compound & symmetry & case & experimental value & functional & remark & result \\
\hline
Mo2GaC MAX phase & P63/mmc & Sn substituting for Ga, under +1.2% of biaxial strain in the (0001) plane (on the ordered crystal's own axes), 12.5% Sn & - & DFT (PBEsol) & - & lattice constant a 3.068 Å; lattice constant c 13.05 Å; mean distance from the doped site to its 12 nearest neighbours 2.943 Å; change in volume per atom 1.085 % \\
PdPtTe2Se2 & P3m1 & neutral Va_Pt, 24-atom supercell, referenced to the pure elements & - & DFT (PBE) & doubtful: it includes the strain energy of another functional's geometry & formation energy 1.4 eV \\
MgZnTe2 & P3m1 & - & - & HSE06@PBE & - & calculated widest gap near the Fermi level 2.177 eV; calculated gap between filled and empty levels 2.177 eV \\
stage-1 LiC6 & - & neutral Va_Li, supercell of 42 atoms, under lithium-rich conditions & - & DFT (PBE) & doubtful: it includes the strain energy of another functional's geometry & formation energy 0.0 eV \\
ZnSiAsSb & - & (11-20) surface slab, ≈8-Å-thick layer with the outermost As substituted by P, indices in the ordered crystal's lattice basis & - & DFT (PBEsol) & - & electron affinity 4.6 eV \\
MoSiC2 & R3m & In_Si, 1 out of 7 & - & DFT (PBEsol) & - & density of states within about 0.4 eV of the Fermi level 0.445 states/eV per atom \\
Pb2HfTiO6 & P4/mmm & - & - & DFT (PBE) & doubtful: it includes the strain energy of another functional's geometry & formation energy -2.4 eV per atom \\
Mg3Zn2O5 (010) & Immm & 8.5 Å slab & - & DFT-LDA & doubtful: the cell isn't fully relaxed & ionization potential 5.3 eV \\
Mg8O7N & Fmmm & near pair & - & DFT (PBEsol) & - & shortest distance between the two N atoms 2.887 Å \\
BiInSe3 & R3m & two-dimensional structure, 1-layer-thick film & - & PBE+D3(BJ) & doubtful & electron affinity 4.9 eV \\
TiMoC & P3m1 & - & - & PET-OMat-S (machine-learned potential) & without LO-TO splitting & highest zone-center phonon frequency 680 cm⁻¹ \\
HfTiS4 & - & neutral Ti vacancy in a sheet, 36-atom cell & - & optB86b-vdW & - & net spin moment of the cell 1.991 μB; largest spin moment on one atom 0.256 μB \\
WNi4 & I4/m & (110) surface, 12.0 Å film & - & PET-OMat-S (machine-learned potential) & - & surface energy 2.6 J/m² \\
TaSiC2 & P3m1 & Al_Si (site 1 of 2), 1 out of 8 & - & DFT (PBE) & - & density of states within about 0.4 eV of the Fermi level 0.217 states/eV per atom \\
PbSe & Cmcm & two-dimensional structure, 3-layer-thick film & PbSe (Fm-3m): electron affinity 4.2 eV & rev-vdW-DF2 & - & electron affinity 3.7 eV \\
TiTaCoAl3 (010) & Amm2 & 5.5 Å slab & - & DFT (PBEsol) & - & surface energy 2.3 J/m² \\
NiAs-type FeTe & - & - & volume 17.67 Å³/atom (diffraction) & MACE-MPA-0 (machine-learned potential) & - & volume 18 Å³ per atom \\
Bi2Sb2SeTe5 & - & As_Te (next to 1 Bi and 2 Sb) in a sheet, 10% As doping & - & r2SCAN meta-GGA & - & calculated widest gap near the Fermi level 0.907 eV; calculated gap between filled and empty levels 0.000 eV \\
PtNiTe2 & P-3m1 & - & - & DFT (PBE) & - & volume 20 Å³ per atom \\
3R-MoS2 & - & two-dimensional structure, 2-layer-thick film & MoS2 (2H monolayer, P63/mmc): ionisation energy 6.02 eV (monolayer, UPS) & PBE+D2 & doubtful & ionization potential 5.3 eV \\
Sr4Au4AsPBi2 & Imm2 & - & - & DFT (PBEsol) & - & energy of mixing from Sr2Au2AsBi and Sr2Au2PBi in the P-6m2 structure -1.869 meV/atom \\
BaScO2F & P4/mmm & - & - & r²SCAN+rVV10 & - & elastic constant C44 66.01 GPa; Poisson's ratio (Hill average) 0.244; longitudinal speed of sound in a polycrystal 6.714 km/s; transverse speed of sound in a polycrystal 3.904 km/s; elastic Debye temperature 530.6 K \\
β-Sn3N4 (0001) & - & 5.2 Å slab & - & DFT (PBE) & - & work function 5.8 eV \\
RuNiSi2 & Pmn2_1 & - & - & r2SCAN meta-GGA & - & volume 13 Å³ per atom \\
Ti2HfCN2 & Imm2 & - & - & DFT-LDA & - & density of states within about 0.2 eV of the Fermi level 0.376 states/eV per atom \\
Ga2TeSe & - & two-dimensional structure & - & r2SCAN meta-GGA & - & electron affinity 3.7 eV \\
MgZnO2 & Pmn21 & Fe substituting for Zn, 1 in 8 & MgZnO2 (alloy, P63mc): band gap 4.5 eV (film) & vdW-DF-C09 & - & calculated widest gap near the Fermi level 1.076 eV; calculated gap between filled and empty levels 0.000 eV \\
HfTiSi2 & Pmn21 & (100) surface, 5.6 Å film & - & PW91 & doubtful: it includes the strain energy of another functional's geometry & surface energy 1.8 J/m² \\
GaAlNP & P3m1 & neutral Va_Ga (next to 1 N and 3 P), biaxially strained by -1% in the (0001) plane (ordered-cell indices), supercell of 32 atoms & - & RPBE & doubtful: the moment doesn't fit the electron count, so bands are partly filled on this k-mesh & net spin moment of the cell 0.551 μB; largest spin moment on one atom 0.059 μB \\
InAlP2 & P3m1 & - & - & DFT (PBEsol) & - & formation energy -0.4 eV per atom \\
stannite Cu2CdGeSe4 & I-42m & neutral Cu_Ge, 32-site supercell & - & r2SCAN meta-GGA & - & mean outward shift of the defect site's first shell of neighbours -0.037 Å; largest shift of a host atom 0.141 Å \\
Ta6CN5 (010) & Amm2 & 13.7 Å slab & - & MACE-MPA-0 (machine-learned potential) & - & surface energy 2.3 J/m² \\